DFT-PBE gives MnFeCo [#107] (remark: doubtful) a net magnetic moment of 0.46 μB per atom.
revPBE predicts that PbCaFeNbO6 [#216] has a net magnetic moment of 0.22 μB per atom.
DFT-PBEsol gives FeNbO4 [#65] ((001) in-plane biaxial strain of -1%) (remark: not the ground state) a net magnetic moment of 0.82 μB per atom.
PBE+U gives FeAlF5 [#71] a net magnetic moment of 0.57 μB per atom.
LAK predicts that SbFeO2F2 [#15] has a net magnetic moment of 0.00 μB per atom.
DFT (LDA) predicts that CoIrAl2 [P4/mmm] has a net magnetic moment of 0.00 μB per atom.
As measured, EuS (Fm-3m) has a saturation moment per atom of 3.44 μB (rock-salt). DFT-PBE predicts that rock-salt EuS has a net magnetic moment of 3.48 μB per atom.
DFT-PBE gives Mn2PI [P-6m2] (remark: not the ground state) a net magnetic moment of 1.92 μB per atom.
DFT (r2SCAN) predicts that LiMnF3 [R-3] (-1.5% biaxial strain in the (11-20) plane, other dimensions held) has a net magnetic moment of 0.00 μB per atom.
DFT-PBE gives TiMn5Sn2 [#38] (remark: doubtful) a net magnetic moment of 1.16 μB per atom.
DFT-PBE predicts that PMnO3 [#99] (remark: not the ground state) has a net magnetic moment of 0.00 μB per atom.
Experimentally, FePd (alloy, Fm-3m) has a saturation moment per atom of 1.685 μB (magnetic induction). DFT (LDA) gives FePd [#166] a net magnetic moment of 1.61 μB per atom.
DFT (r2SCAN) predicts that MnFePtNi [#65] (under an applied pressure of 3 GPa) has a net magnetic moment of 1.69 μB per atom.
LDA (VWN) gives CdCl2-type CoCl2 [R-3m] (+0.8% uniaxial strain along [11-20]) a net magnetic moment of 1.00 μB per atom.
DFT (LDA) gives InMnO3 [#194] ((0001) in-plane biaxial strain of -2.4%) (remark: not the ground state) a net magnetic moment of 0.74 μB per atom.
As measured, unstrained FeB (beta-FeB type, Pnma) has a saturation moment per atom of 0.55 μB (4 K, magnetometry). DFT-PBEsol gives β-FeB [#62] ((001) in-plane biaxial strain of -0.75%) a net magnetic moment of 0.58 μB per atom.